According to vdW-DF-C09, RbLiCdF6 [P312] has a V/N of 16.7 Å^3/atom. At the optPBE-vdW level, SrBaSTe [No. 160] shows a V/N of 35.5 Å^3/atom. At the DFT-PBEsol level, TiHf2Zr3Ge2Si [No. 38] shows a V/N of 18.6 Å^3/atom. At the DFT-HSE06 level, SrNb2Pt2 [I4/mmm] shows a V/N of 21.5 Å^3/atom. At the DFT-r2SCAN level, β-tritin tetranitride [No. 176] shows a V/N of 16.7 Å^3/atom. According to DFT (LDA), GaLi2 [No. 63] has a V/N of 14.1 Å^3/atom. Experimentally, it has a volume of 15.83 Å³/atom (diffraction). According to SOGGA, AlHf2C MAX phase has a V/N of 16.2 Å^3/atom. According to TM, NbSc2B6 [No. 191] has a V/N of 9.5 Å^3/atom. At the DFT-r2SCAN level, delafossite YCuO2 [R-3m] shows a V/N of 15.3 Å^3/atom. At the DFT-PBEsol level, In2MgSr [No. 225] shows a V/N of 26.7 Å^3/atom. At the DFT-r2SCAN level, Ga4InAgS4Se4 [No. 111] shows a V/N of 24.2 Å^3/atom. At the PET-OMat-S (machine-learned potential) level, Co3SiAl2 [P4/mmm] shows a V/N of 11.3 Å^3/atom. According to DFT-r2SCAN, HfZrSiP [R3m] has a V/N of 19.2 Å^3/atom. According to DFT-r2SCAN, NiCuW2 [No. 25] has a V/N of 13.4 Å^3/atom. According to SCAN+rVV10, CaZnOS [P63mc] (-0.75% uniaxial strain along [11-20]) has a V/N of 17.0 Å^3/atom. At the BLYP+U level, InLa2CaS [No. 123] shows a V/N of 34.0 Å^3/atom. According to SCAN, hexagonal diamond elemental silicon [No. 194] (-1% (11-20) biaxial strain) has a V/N of 19.8 Å^3/atom. As measured, unstrained Si (Fd-3m) has a volume of 20.02 Å³/atom (diffraction). According to DFT-PBEsol, calcium dioxide (CaO2) [No. 15] has a V/N of 12.4 Å^3/atom. At the DFT (LDA) level, AlGa2As3 [No. 20] shows a V/N of 22.3 Å^3/atom. According to PET-MAD-S 1.6 (machine-learned potential), Be3Sn3Se4Te2 [No. 156] has a V/N of 28.6 Å^3/atom. According to DFT-PBEsol, NiPt [No. 166] (-1% (11-20) biaxial strain) has a V/N of 12.9 Å^3/atom. At the r2SCAN+rVV10 level, W3Te5O [Cm] shows a V/N of 24.3 Å^3/atom. According to DFT-r2SCAN, AlRbPH [No. 186] (+1.5% (0001) biaxial strain) has a V/N of 22.2 Å^3/atom. At the HSEsol level, Cu3Li [No. 221] shows a V/N of 11.7 Å^3/atom. According to DFT-r2SCAN, Al6Pt4RhRu [No. 139] has a V/N of 14.0 Å^3/atom. According to PET-OMat-S+D3(BJ) (machine-learned potential), GaAgP2Se2S4 [No. 1] has a V/N of 21.3 Å^3/atom. According to DFT-r2SCAN, BeCdHgTe3 [Cm] has a V/N of 30.5 Å^3/atom. At the MACE-MPA-0 (machine-learned potential) level, AlFe4Ge3 [No. 229] shows a V/N of 11.6 Å^3/atom. According to DFT-PBEsol, YLiRb2F6 [No. 225] has a V/N of 15.4 Å^3/atom. According to DFT-r2SCAN, ScBiSbInO6 [R3] has a V/N of 14.9 Å^3/atom. According to DFT-HSE06, Hf2HgZnLa2As6 [No. 6] has a V/N of 23.3 Å^3/atom. At the DFT-r2SCAN level, stannite-type InZn2CuS4 shows a V/N of 20.4 Å^3/atom.